First-principles data

[DFT (PBE)] InGaAl5As7 in Cm, +2% uniaxial strain along [010]: lattice constant a = 17.70 Å, lattice constant b = 4.181 Å, lattice constant c = 10.01 Å, density = 4.072 g/cm³, mean distance to the nearest neighbour = 2.494 Å, shortest distance from Al to its first shell of neighbours = 2.468 Å
[DFT (PBEsol)] GdZnPO in R-3m, +0.5% uniaxial strain along [1-100]: lattice constant a = 3.894 Å, lattice constant c = 30.15 Å, density = 6.808 g/cm³, mean distance to the nearest neighbour = 2.320 Å, shortest distance from P to its first shell of neighbours = 2.364 Å, longest distance from P to its first shell of neighbours = 2.519 Å [experiment: unstrained GdZnPO (R-3m): a = 3.918, c = 30.531 Å (single crystal, 300 K, single-crystal X-ray diffraction)]
[DFT (PBE)] iridium gallium antimonide Ir2GaSb in P-6m2: lattice constant a = 3.903 Å, lattice constant c = 5.565 Å, density = 13.03 g/cm³, mean distance to the nearest neighbour = 2.633 Å, shortest distance from Sb to its first shell of neighbours = 2.679 Å, longest distance from Sb to its first shell of neighbours = 2.679 Å
[DFT (PBEsol)] PbSiGe2 in Pmm2, +1.6% uniaxial strain along [100]: lattice constant a = 4.217 Å, lattice constant b = 4.182 Å, lattice constant c = 5.946 Å, density = 6.026 g/cm³, mean distance to the nearest neighbour = 2.525 Å, shortest distance from Si to its first shell of neighbours = 2.479 Å
[r2SCAN meta-GGA] titanium niobium molybdenum silicide TiNbMoSi6 in P2: lattice constant a = 4.710 Å, lattice constant b = 6.505 Å, lattice constant c = 4.719 Å, density = 5.362 g/cm³, mean distance to the nearest neighbour = 2.534 Å, β of the conventional cell = 119.7 °
[DFT-LDA] ordered Sn0.25Si0.75O2 in Cmmm, -1.6% uniaxial strain along [001]: lattice constant a = 6.038 Å, lattice constant b = 6.191 Å, lattice constant c = 5.550 Å, density = 5.298 g/cm³, mean distance to the nearest neighbour = 1.792 Å, shortest distance from Sn to its first shell of neighbours = 1.967 Å
[DFT (PBEsol)] SnPb3SSe2Te in Pmm2: lattice constant a = 4.296 Å, lattice constant b = 6.146 Å, lattice constant c = 8.600 Å, density = 7.737 g/cm³, mean distance to the nearest neighbour = 2.988 Å
[DFT (PBE)] intermetallic TiAu4 in I4/m: lattice constant a = 6.578 Å, lattice constant c = 4.004 Å, density = 16.02 g/cm³, mean distance to the nearest neighbour = 2.830 Å [experiment: a = 6.46, c = 3.976 Å (X-ray diffraction)]
[rev-vdW-DF2] hexagonal GST-225, -0.5% uniaxial strain along [1-100]: lattice constant a = 4.261 Å, lattice constant c = 17.17 Å, density = 6.296 g/cm³, mean distance to the nearest neighbour = 2.996 Å, shortest distance from Te to its first shell of neighbours = 2.981 Å, longest distance from Te to its first shell of neighbours = 3.192 Å [experiment: unstrained Ge2Sb2Te5 (HCP, P-3m1): a = 4.22, c = 17.17 Å; unstrained Ge2Sb2Te5 (trigonal, P-3m1): density 6.441 g/cm³ (X-ray density)]
[DFT (PBE)] Mg2ScV in Pmmm, spins alternating (001) planes: lattice constant a = 4.095 Å, lattice constant b = 4.731 Å, lattice constant c = 4.268 Å, density = 2.902 g/cm³, mean distance to the nearest neighbour = 2.957 Å
[DFT (PBE)] lead tin oxide Pb5SnO6, two-dimensional (2D) nanosheet: lattice constant a = 4.181 Å, lattice constant b = 11.54 Å, mean distance to the nearest neighbour = 2.292 Å, height between the outermost atoms = 2.435 Å
[DFT (PBE)] ordered In0.5Ga0.5P in P3m1: lattice constant a = 4.041 Å, lattice constant c = 13.36 Å, density = 4.332 g/cm³, mean distance to the nearest neighbour = 2.450 Å
[DFT (PBEsol)] lanthanum manganese iridium germanide La2Mn3Ir3Ge4 in P2/m, +0.75% biaxial strain in the (001) plane: lattice constant a = 5.505 Å, lattice constant b = 7.731 Å, lattice constant c = 5.475 Å, density = 10.68 g/cm³, mean distance to the nearest neighbour = 2.601 Å, shortest distance from Ge to its first shell of neighbours = 2.465 Å
[r2SCAN meta-GGA] TiSn3S4Se4 in C2/m, +2% biaxial strain in the (010) plane: lattice constant a = 12.98 Å, lattice constant b = 7.399 Å, lattice constant c = 7.660 Å, density = 4.647 g/cm³, mean distance to the nearest neighbour = 2.570 Å, shortest distance from S to its first shell of neighbours = 2.466 Å
[DFT (PBE)] TaNbV3Mn in R3m, +1% biaxial strain in the (0001) plane: lattice constant a = 5.093 Å, lattice constant c = 11.88 Å, density = 8.993 g/cm³, mean distance to the nearest neighbour = 2.601 Å, shortest distance from Nb to its first shell of neighbours = 2.875 Å, longest distance from Nb to its first shell of neighbours = 3.101 Å
[PBE+D3(BJ)] ordered GaSe0.75S0.25 in P3m1, +1% biaxial strain in the (0001) plane: lattice constant a = 3.775 Å, lattice constant c = 15.63 Å, density = 4.717 g/cm³, mean distance to the nearest neighbour = 2.451 Å, shortest distance from Ga to its first shell of neighbours = 2.405 Å, longest distance from Ga to its first shell of neighbours = 2.482 Å
[DFT (PBEsol)] TaNb2C3 in P-3m1: lattice constant a = 3.144 Å, lattice constant c = 7.705 Å, density = 10.14 g/cm³, mean distance to the nearest neighbour = 2.217 Å
[PBE+D3(BJ)] zirconium rhenium selenide ZrReSe4 in P-6m2, +2.4% uniaxial strain along [11-20]: lattice constant a = 3.475 Å, lattice constant c = 12.34 Å, density = 7.483 g/cm³, mean distance to the nearest neighbour = 2.596 Å, shortest distance from Se to its first shell of neighbours = 2.529 Å, longest distance from Se to its first shell of neighbours = 2.667 Å
[DFT (PBEsol)] B20 iron monosilicide, -4.5% uniaxial strain along [111]: lattice constant a = 4.374 Å, density = 6.676 g/cm³, mean distance to the nearest neighbour = 2.239 Å, shortest distance from Fe to its first shell of neighbours = 2.190 Å, longest distance from Fe to its first shell of neighbours = 2.742 Å, mean transverse strain = 1.107 % [experiment: unstrained FeSi (P213): density 6.16 g/cm³ (X-ray); unstrained FeSi (cubic B20, P213): a = 4.484 Å (300 K, powder x-ray diffraction)]
[r2SCAN meta-GGA] lithium magnesium zirconium oxide Li2MgZrO4 in I-4m2, +1.6% uniaxial strain along [001]: lattice constant a = 4.198 Å, lattice constant c = 9.098 Å, density = 4.007 g/cm³, mean distance to the nearest neighbour = 2.095 Å, shortest distance from Li to its first shell of neighbours = 2.103 Å, longest distance from Li to its first shell of neighbours = 2.413 Å
[DFT (PBEsol)] Si2N2O in Cmc21, -1% biaxial strain in the (010) plane: lattice constant a = 8.832 Å, lattice constant b = 5.542 Å, lattice constant c = 4.816 Å, density = 2.823 g/cm³, mean distance to the nearest neighbour = 1.664 Å, shortest distance from Si to its first shell of neighbours = 1.627 Å [experiment: Si2N2O (Cmc21): a = 8.872, b = 5.492, c = 4.849 Å (diffraction, on the paper's own axes); unstrained Si2N2O (Cmc21): density 2.8 g/cm³ (theoretical (fully dense) density)]
[DFT (PBE)] orthorhombic tridymite (silicon dioxide) in C2221, -4.5% uniaxial strain along [010]: lattice constant a = 5.071 Å, lattice constant b = 8.521 Å, lattice constant c = 8.589 Å, density = 2.150 g/cm³, mean distance to the nearest neighbour = 1.620 Å, shortest distance from Si to its first shell of neighbours = 1.615 Å [experiment: SiO2 (C2221): a = 5.034, b = 8.755, c = 8.212 Å (diffraction, on the paper's own axes); unstrained SiO2 (α-tridymite, C2221): density 2.26 g/cm³ (natural mineral)]
[DFT (PBEsol)] intermetallic Mn3FePd3Ni in Imm2, +3% uniaxial strain along [100] (remark: not the ground state): lattice constant a = 4.042 Å, lattice constant b = 3.944 Å, lattice constant c = 13.64 Å, density = 9.142 g/cm³, mean distance to the nearest neighbour = 2.582 Å, shortest distance from Mn to its first shell of neighbours = 2.573 Å
[DFT (PBEsol)] TiMoSeS in P3m1, +0.75% uniaxial strain along [11-20]: lattice constant a = 3.259 Å, lattice constant c = 6.587 Å, density = 6.949 g/cm³, mean distance to the nearest neighbour = 2.458 Å, shortest distance from Mo to its first shell of neighbours = 2.440 Å, longest distance from Mo to its first shell of neighbours = 2.605 Å
[DFT (PBE)] gallium aluminum selenide GaAlSe3 in C2/m, +1% biaxial strain in the (001) plane: lattice constant a = 16.61 Å, lattice constant b = 3.896 Å, lattice constant c = 7.438 Å, density = 4.725 g/cm³, mean distance to the nearest neighbour = 2.479 Å, shortest distance from Al to its first shell of neighbours = 2.548 Å
[DFT (PBEsol)] GaSbP6 in R3m, -2% biaxial strain in the (0001) plane: lattice constant a = 7.122 Å, lattice constant c = 10.11 Å, density = 4.234 g/cm³, mean distance to the nearest neighbour = 2.301 Å, shortest distance from Sb to its first shell of neighbours = 2.569 Å, longest distance from Sb to its first shell of neighbours = 2.804 Å
[rev-vdW-DF2] Sn3S2Se in C2/m, +2% uniaxial strain along [001]: lattice constant a = 11.60 Å, lattice constant b = 4.100 Å, lattice constant c = 12.74 Å, density = 5.471 g/cm³, mean distance to the nearest neighbour = 2.649 Å, shortest distance from Se to its first shell of neighbours = 2.740 Å
[DFT (PBE)] Gd2CuO4 in I4/mmm, -1.5% uniaxial strain along [001]: lattice constant a = 3.920 Å, lattice constant c = 11.79 Å, density = 8.099 g/cm³, mean distance to the nearest neighbour = 2.145 Å, shortest distance from Cu to its first shell of neighbours = 1.960 Å, longest distance from Cu to its first shell of neighbours = 1.960 Å [experiment: unstrained Gd2CuO4 (I4/mmm): a = 3.89, c = 11.8 Å (diffraction)]
[DFT (PBE)] ordered Cs0.5K0.5Cr2As2 in C2/m, at 3 GPa: lattice constant a = 16.42 Å, lattice constant b = 3.764 Å, lattice constant c = 6.579 Å, density = 5.662 g/cm³, mean distance to the nearest neighbour = 2.591 Å, shortest distance from As to its first shell of neighbours = 2.410 Å
[r2SCAN meta-GGA] indium gallium aluminum arsenide InGaAlAs3 in P3m1: lattice constant a = 4.109 Å, lattice constant c = 10.11 Å, density = 4.901 g/cm³, mean distance to the nearest neighbour = 2.482 Å
[DFT (PBE)] hafnium zirconium niobium oxide HfZr2NbO8 in Pmm2: lattice constant a = 3.601 Å, lattice constant b = 3.601 Å, lattice constant c = 10.44 Å, density = 7.139 g/cm³, mean distance to the nearest neighbour = 2.066 Å, shortest distance from Hf to its first shell of neighbours = 2.067 Å
[DFT (PBEsol)] chromium niobium molybdenum nitride Cr2NbMoN4 in P3m1: lattice constant a = 2.782 Å, lattice constant c = 10.82 Å, density = 7.991 g/cm³, mean distance to the nearest neighbour = 2.072 Å, shortest distance from Cr to its first shell of neighbours = 2.020 Å, longest distance from Cr to its first shell of neighbours = 2.066 Å